Simulation summary

GW (G0W0@LDA) predicts that MgHgSe₂ in P3m1 has a calculated lowest direct band-gap energy E_dir of 0.604 eV.

HSE06@PBE predicts that GaAl₃As₄ in Amm2 ((100) biaxial strain, ε = +2.4%) has a calculated lowest direct band-gap energy E_dir of 1.545 eV. In the lab, unstrained Ga0.25Al0.75As (alloy, F-43m) shows a smallest direct gap of 2.42 eV (300 K, Schottky barrier photoresponse).

PBE+D3(BJ) gives Hf₂SSe₃ in P3m1 ((0001) biaxial strain, ε = -1%) (remark: doubtful: the gap is so narrow that the bands may be crossed or inverted) a calculated lowest direct band-gap energy E_dir of 1.179 eV. When unstrained Hf2SSe3 (alloy, P-3m1) is measured, the band gap is 1.35 eV (300 K, optical absorption edge).

HSE06@PBE gives WSi₃O₈ in C2 (uniaxial [001] strain of -2%) a calculated lowest direct band-gap energy E_dir of 2.834 eV.